Simulation summary

HSE06 run on NaF2, 2D form finished: theoretical band gap E_g = 0.0 eV
PBE0@PBE run on Li2TaNbO6 in C2, +1% uniaxial strain along [010] finished: theoretical E_g (direct) = 6.543 eV
r2SCAN run on TaSiC2 in P-4m2, tetragonal, cell parameters taken from VSiC2 finished: electronic density of states at the Fermi level N(E_F) = 0.478 states/eV per atom, average band velocity magnitude at E_F = 4.487 10⁵ m/s
PW91 run on B3 hafnium nitride, +2% equibiaxial strain in (110), other strain components zero finished: near-Fermi-level density of states (DOS, window half-width ≈ 0.2 eV) = 0.333 states/eV per atom, average band velocity magnitude at E_F = 7.258 10⁵ m/s
LDA run on HfSeTe in P-6m2, hexagonal finished: near-Fermi-level density of states (DOS, window half-width ≈ 0.2 eV) = 0.306 states/eV per atom
r2SCAN run on Sr2Cu3O4Br2 in I4/mmm, +1% uniaxial strain along [001] finished: theoretical band gap E_g = 0.0 eV
PET-OMat-S (machine-learned potential) run on Mo2Ir in Fm-3m, cubic finished: formation energy from the elements = 0.6 eV atom⁻¹
vdW-DF-cx run on HfO2 (hafnium oxide) in P42/nmc, tetragonal, at a pressure of 9 GPa finished: theoretical band gap E_g = 4.6 eV; vs measured: HfO2 (phase not stated) at ambient pressure: band gap = 5.8 eV
r2SCAN run on diopside (calcium magnesium metasilicate), biaxially strained by -2% in the (001) plane (remark: doubtful) finished: hole effective mass m_h* harmonically averaged over directions = 3.058 m₀
PBEsol run on CsAgO in I4/mmm, +1.5% uniaxial strain along [100] finished: volume per atom = 26 Å³/atom; vs measured: unstrained CsAgO (I4/mmm): volume = 26.96 Å³/atom (diffraction)
SevenNet-0+D3(BJ) (machine-learned potential) run on Mg4CdZnO6 in P2/m, monoclinic, at a pressure of 16 GPa finished: volume per atom = 9 Å³/atom
PBE+D3 run on beta-gallium(II) sulfide in P63/mmc, hexagonal, biaxially strained by -0.75% in the (0001) plane finished: strain energy = 1.222 meV/atom, average in-plane stress (tensile positive) = -1.007 GPa
r2SCAN run on BaCuRuAs2 in I-4m2, tetragonal, +1% [001] uniaxial strain finished: volume per atom = 21 Å³/atom
PBEsol run on Ce2BaSnO6 in R3, rhombohedral finished: volume per atom = 17 Å³/atom
PBE run on PdNi3Ge2Si2 in Pm, monoclinic, -3% [100] uniaxial strain finished: near-Fermi-level density of states (DOS, window half-width ≈ 0.2 eV) = 0.317 states/eV per atom, strain energy = 6.836 meV/atom, σ_uniaxial (tensile > 0) = -4.872 GPa
rigid-ion Morse (force field) run on ZrSi3O8 in P-4m2, +1.5% biaxial strain in the (001) plane finished: strain energy = 2.477 meV/atom, average in-plane stress (tensile positive) = 1.283 GPa